crystal; space group; case; observed; method; remark; result
La3FeC3; Cmcm; (110) surface plane, 13.4 Å film; -; r2SCAN; -; "density of states within about 0.2 eV of the Fermi level 0.395 states/eV per atom; spin polarisation near the Fermi level 10.52 %; largest spin moment on one atom 1.516 μB"
HfNAt; Pmmn; sheet, 1 layer; -; HSE06+D3; -; electron affinity 3.57 eV
CoPt4Cu5; P-1; (100) surface plane, 8.5 Å film; -; vdW-DF-C09; -; "density of states within about 0.2 eV of the Fermi level 0.955 states/eV per atom; spin polarisation near the Fermi level -48.01 %; largest spin moment on one atom 1.926 μB"
half-Heusler MgPdSb; -; Sn_Sb defect, 12.5% Sn; -; r²SCAN+SOC; -; density of states within about 0.4 eV of the Fermi level 0.358 states/eV per atom
RbKNaSb; F-43m; (110) surface plane, 14.4 Å film; -; PBEsol; -; electron affinity 1.84 eV
Mn2Pd3AgAu5; Cm; -; -; HSE06; -; magnetic moment 0.84 μB/atom
Pt5Ni4; -; (001) film, about 8 Å thick ({210} on the underlying cubic axes), with Au for the outermost Ni; -; MVS; -; "density of states within about 0.2 eV of the Fermi level 0.838 states/eV per atom; spin polarisation near the Fermi level -60.61 %; largest spin moment on one atom 0.882 μB"
Sc4PtPd2Zn; R-3m; Hf_Sc defect (14-fold site), 1 in 16; -; r2SCAN; -; substitution energy 0.60 eV
Ce2Si7; Cmmm; (110) surface plane, 5.7 Å film; -; r2SCAN; -; surface energy 1.07 J/m2
MgIn2As2; P63/mmc; (10-10) surface plane, 10.5 Å film; -; PBEsol; doubtful; density of states within about 0.2 eV of the Fermi level 0.613 states/eV per atom
Na2LiRhH6; P-3m1; Ca_Na defect, 1 in 6; -; DD-r²SCANH; -; calculated gap between filled and empty levels 0.000 eV
Mg3Y3Pt2Al; P-62m; -; -; mBEEF; doubtful: it includes the strain energy of another functional's geometry; formation energy -0.77 eV/atom
Sc6Ni3PtCu6; P-6; -; -; PET-OMat-S (machine-learned potential); -; formation energy -0.40 eV/atom
PtPd9Ag2; P4/mmm; Ag_Pd× defect (site 4 of 4), 24-atom cell, from the pure elements; -; PET-OMat-S (machine-learned potential); -; formation energy -0.03 eV
InAl3Sb2As2; P1; -; -; r2SCAN; -; electron effective mass 0.12 m_e
La3IrAu; Cmcm; Ir_La× defect (4-fold site), 30-atom cell, from the pure elements; -; HSE06; doubtful: it includes the strain energy of another functional's geometry; formation energy 2.72 eV
L12 CrPt3; -; -; ordered moment 2.88 μB (for Cr, polarized neutron diffraction); r2SCAN; -; "density of states within about 0.4 eV of the Fermi level 1.127 states/eV per atom; spin polarisation near the Fermi level 48.92 %; largest spin moment on one atom 3.184 μB"
ScTl2BiS4; P2/m; neutral Tl vacancy (site 1 of 2), 32-atom cell, from the pure elements; -; optB88-vdW; doubtful: it includes the strain energy of another functional's geometry; formation energy 1.42 eV
VMn2Ga; Fm-3m; (110) surface plane, 4.1 Å film; -; PBEsol; doubtful; work function 4.61 eV
Ir7Zn; Fm-3m; C_i× defect, 32-atom cell, Ir-rich; -; PBEsol; doubtful; formation energy 1.42 eV
Ta2V3Ni; R-3m; Ta_Ni× defect, 24-atom cell; -; r2SCAN; -; "mean outward shift of the defect site's first shell of neighbours 0.065 Å; largest shift of a host atom 0.066 Å"
Hf3Ni4Ge2Si2; Immm; -; -; r²SCAN+rVV10; -; volume 14.1 Å³/atom
Cs2TaBr6; Fm-3m; (110) surface plane, 7.5 Å film; -; HSE06; doubtful: it includes the strain energy of another functional's geometry; surface energy 0.06 J/m2
Pb3SnS4; P21/m; Vac_S× defect (next to 5 Pb and 1 Sn), 32-atom cell; -; HSE06; -; "calculated widest gap near the Fermi level 0.754 eV; calculated gap between filled and empty levels 0.754 eV"
In5N2P2Sb; I-4m2; (100) surface plane, 3.9 Å film; -; HSE06; doubtful: the gap is so narrow that the bands may be crossed or inverted; calculated band gap 0.12 eV
UPb2TeO8; P21/c; (001) surface plane, 11.9 Å film; -; r2SCAN; -; electron affinity 4.09 eV
Li2BaAs2; I4/mmm; (100) surface, 6.7 Å film; -; HSE03; -; ionization potential 2.77 eV
LaZnSi; P63/mmc; -; -; HSE12s; -; density of states within about 0.2 eV of the Fermi level 0.585 states/eV per atom
NbRu2NiAl2; Amm2; (010) surface plane, 6.3 Å film; -; vdW-DF3-opt1; doubtful: it includes the strain energy of another functional's geometry; surface energy 2.32 J/m2
CdTe; P42/mnm; (100) surface plane, 11.9 Å film; CdTe (phase not stated): ionisation energy 5.78 eV (photothreshold); HSE12+SOC; -; ionization potential 5.79 eV
HgI2; -; sheet; -; r2SCAN; -; "lattice constant a 8.939 Å; height between the outermost atoms 6.615 Å"
MnGeCl4; C2/m; neutral Ge-on-Mn antisite, 36-atom cell; -; rVV10; -; "net spin moment of the cell 25 μB; largest spin moment on one atom 4.466 μB"